First-principles data

Q: What does DFT (PBEsol) give for Ti4GeC2P (P-6m2) (+1% uniaxial strain along [11-20], other dimensions held)?
A: The mean density of states in a window of roughly ±0.2 eV centred on E$_F$ is 0.387 states/eV per atom, the strain energy per atom is 1.186 meV/atom and the axial stress under uniaxial loading (tensile positive) is 3.057 GPa.

Q: What does DFT (LDA) give for ordered Ga$_{0.25}$Al$_{0.75}$P$_{0.75}$As$_{0.25}$ (R3m)?
A: The transverse wave speed c$_T$ in a polycrystalline solid is 3.894 km s⁻¹ and the θ$_D$ from the mean sound velocity is 470.8 K.

Q: What does DFT (r2SCAN) give for RuCoPbO$_6$ (P-31c)?
A: The net magnetic moment μ is 0.1 Bohr magnetons per atom.

Task: estimate the MS-B86bl result for Mn$_2$Pd$_3$ (I4/mmm) (spins up-up-down).
Answer: net magnetic moment μ 0.6 Bohr magnetons per atom

Q: What does vdW-DF3-opt2 give for HfWSe$_4$ (P-3m1)?
A: The E$_{form}$ is -0.8 eV/atom.

Q: What does LDA (VWN) give for TaMo$_2$B$_2$ (P4/mbm)?
A: The calculated energy gap is 0.0 eV.

Task: estimate the DFT (PBEsol) result for CaH2 (Fm-3m) (started as Pa-3).
Answer: average volume per atom 13 Å³/atom
As measured, CaH2 (Pnma) has a volume of 12.25 Å³/atom (150 K, diffraction).

Task: estimate the DFT (PBEsol) result for Na$_2$CoF$_2$Cl$_2$ (C2/m) (spins 90° spiral).
Answer: average nearest-neighbor distance ⟨d$_{NN}$⟩ 2.174 Å

Q: What does MS-PBEl give for LuMgSn$_2$ (P4/nmm)?
A: The calculated energy gap is 0.0 eV.

Q: What does DFT (PBEsol) give for potassium hexabromoplatinate(IV) (P4/mnc)?
A: The calculated density is 4.688 g/cm^3, the average nearest-neighbor distance ⟨d$_{NN}$⟩ is 2.677 Å, the a is 7.048 Å, the cell parameter along the c axis is 10.73 Å and the average distance from the Br site to its first coordination shell is 2.475 Å.
In the lab, K2PtBr6 (Fm-3m) shows a density of 4.66 g/cm³ (297 K).

Task: estimate the SevenNet-0+D3(BJ) (machine-learned potential) result for Mg2Sb2O7 (P-1) (remark: doubtful).
Answer: Hill shear modulus 49.76 GPa, Young's modulus (Voigt–Reuss–Hill average) 128.5 GPa, highest Γ-point phonon frequency of the simulation cell 823.1 cm⁻¹, VRH Poisson's ratio 0.291, longitudinal wave velocity of the polycrystalline aggregate 5.869 km s⁻¹ and transverse wave speed c$_T$ in a polycrystalline solid 3.184 km s⁻¹

Task: estimate the r²SCAN+D3(BJ) result for Au2N4TeSe (#2) (P-1 configuration, 100% heteroatomic pairs).
Answer: calculated density 5.618 g/cm^3, average nearest-neighbor distance ⟨d$_{NN}$⟩ 1.799 Å, a 7.292 Å, b lattice parameter 7.418 Å and cell parameter along the c axis 9.049 Å

Q: What does DFT (r2SCAN) give for PtRhCo$_8$ (P4/m) (+3% biaxial strain in the (001) plane)?
A: The strain along the (001) plane normal is -4.543 %.

Q: What does hybrid DFT (HSE06) give for Cs2InBiBr6 (Fm-3m)?
A: The electron effective mass is 0.19 m_e.

Task: estimate the TASK result for Al$_3$Ga$_3$S$_6$TeSe$_2$ (Cm) (+3% biaxial strain in the (001) plane).
Answer: m$_h$* (harmonic average over directions) 0.938 m_e

Task: estimate the SCAN+rVV10 result for Cr5B3 (I4/mcm) (+0.75% biaxial strain in the (001) plane).
Answer: average volume per atom 9 Å³/atom
In experiments on unstrained Cr5B3 (I4/mcm), the volume is 9.18 Å³/atom (diffraction).

Task: estimate the DFT (r2SCAN) result for W$_2$Pt$_2$AlCu (P2$_1$/m).
Answer: a 5.460 Å, b lattice parameter 2.747 Å, cell parameter along the c axis 11.75 Å, calculated density 15.99 g/cm^3, average nearest-neighbor distance ⟨d$_{NN}$⟩ 2.641 Å and angle between the a and c axes of the conventional cell 90.65 degrees

Task: estimate the DFT (r2SCAN) result for Hg$_2$Mg$_4$SeTe$_5$ (P3m1).
Answer: c$_{33}$ 66.83 GPa, c$_{44}$ 12.40 GPa, VRH Poisson's ratio 0.341, longitudinal wave velocity of the polycrystalline aggregate 3.403 km s⁻¹, transverse wave speed c$_T$ in a polycrystalline solid 1.671 km s⁻¹ and θ$_D$ from the mean sound velocity 174.1 K

Task: estimate the HLE17 result for Mn$_3$N (P6$_3$22).
Answer: net magnetic moment μ 2.5 Bohr magnetons per atom

Task: estimate the HSE06+D3 result for C$_7$H$_4$Cl$_2$O (P2$_1$).
Answer: calculated energy gap 3.8 eV

Task: estimate the SG4 result for Sc2Nb2Fe2SiGe3 (Cm) (+1.5% biaxial strain in the (100) plane).
Answer: mean density of states in a window of roughly ±0.2 eV centred on E$_F$ 0.723 states/eV per atom

Q: What does PET-MAD-S 1.6 (machine-learned potential) give for Y5SeP4 (R-3m)?
A: The average volume per atom is 23 Å³/atom.

Task: estimate the DFT (r2SCAN) result for Ti$_2$NbCo$_6$Ni$_3$ (R3m) (-1% biaxial strain in the (11-20) plane).
Answer: average volume per atom 11 Å³/atom

Q: What does SevenNet-l3i5 (machine-learned potential) give for Ba$_3$SrNb$_2$O$_9$ (P6$_3$/mmc) (+3% biaxial strain in the (0001) plane, other dimensions held)?
A: The strain energy per atom is 18.18 meV/atom and the average in-plane stress (tensile positive) is 5.298 GPa.